DFT results

monoclinic InGa₂N₃ in Cm, #8 (-1% biaxial strain in the (100) plane) was studied in PBE, where its harmonic mean of the directional hole effective masses equals 0.263 mₑ, its strain energy per atom equals 2.349 meV atom⁻¹ and its ⟨σ∥⟩ (tension positive) equals -2.823 GPa.

cubic Li₂CuSb in F4̄3m, #216 (+2% biaxial strain in the (001) plane) was studied in r²SCAN (remark: without LO-TO splitting), where its highest optical phonon frequency at Γ equals 355 cm^-1.

Ni3Si in Pm-3m (+1.2% biaxial strain in the (111) plane) was studied in PBEsol, where its average volume per atom equals 10.5 Å³/atom.

Within MACE-MPA-0 (machine-learned potential), cubic germanium monotelluride (-1.5% biaxial strain in the (001) plane) is found to have a strain energy per atom of 5.776 meV atom⁻¹ and a ⟨σ∥⟩ (tension positive) of -2.367 GPa.

cubic strontium plumbate in Pm3̄m, #221 was studied in RPBE+D3 (remark: doubtful: it includes the strain energy of another functional's geometry), where its total energy with respect to the Cmcm structure equals 114.2 meV atom⁻¹.

Measurements on ZrC (Fm-3m) find a = 4.69 Å (face-centred cubic) and a density of 6.7 g/cm³ (fcc). B1 zirconium monocarbide was studied in PBEsol, where its a-axis lattice constant equals 4.672 Å, its calculated density equals 6.725 g/cm3, its mean NN distance equals 2.336 Å, its distance from carbon to the closest atom in its first coordination shell equals 2.336 Å and its longest center-to-vertex distance in the C coordination polyhedron equals 2.336 Å.

Within rVV10, hexagonal B₂NP in P6̄m2, #187 is found to have a wavenumber of the lowest-lying optical phonon at the Brillouin zone centre (negative if imaginary) of -193.0 cm^-1.

Within PBE, tetragonal barium peroxide in I4/mmm, #139 (+2% biaxial strain in the (110) plane, other dimensions held) is found to have a mean NN distance of 1.929 Å, a distance from barium to the closest atom in its first coordination shell of 2.778 Å and a longest center-to-vertex distance in the Ba coordination polyhedron of 2.866 Å.

Within vdW-DF-C09, orthorhombic AlBN₂ in Pmm2, #25 is found to have a theoretical band-gap energy of 2.75 eV.

Within PBE+D3(BJ), rhombohedral antimony(III) sulfide in R3̄m, #166 (+1.5% biaxial strain in the (0001) plane) is found to have an out-of-plane strain ε⊥ for the (0001) orientation of -1.556 %.

tetragonal Zn₂HfZrO₆ in P4/mmm, #123 was studied in PBE, where its enthalpy of formation equals -1.91 eV per atom.

hexagonal ScZn₂Se₃F in P6̄m2, #187 was studied in PBE, where its theoretical Eg^dir equals 1.250 eV.

rhombohedral HfTi₃NbN₅ in R3m, #160 (+1% biaxial strain in the (0001) plane) was studied in PBE, where its N(E) within ~0.2 eV of EF equals 0.430 states/eV per atom, its strain energy per atom equals 2.888 meV atom⁻¹ and its ⟨σ∥⟩ (tension positive) equals 4.554 GPa.

In2TeS in Ima2 (+2.4% biaxial strain in the (001) plane) was studied in PET-MAD-S 1.6 (machine-learned potential), where its strain energy per atom equals 4.389 meV atom⁻¹ and its ⟨σ∥⟩ (tension positive) equals 0.956 GPa.

Within rev-vdW-DF2, calomel (dimercury dichloride) is found to have a me* of 0.56 mₑ.

In experiments on Ba2N (R-3m), the volume is 35.03 Å³/atom (293 K, diffraction). rhombohedral dibarium nitride in R3̄m, #166 was studied in PBE+D3(BJ), where its average volume per atom equals 34.2 Å³/atom.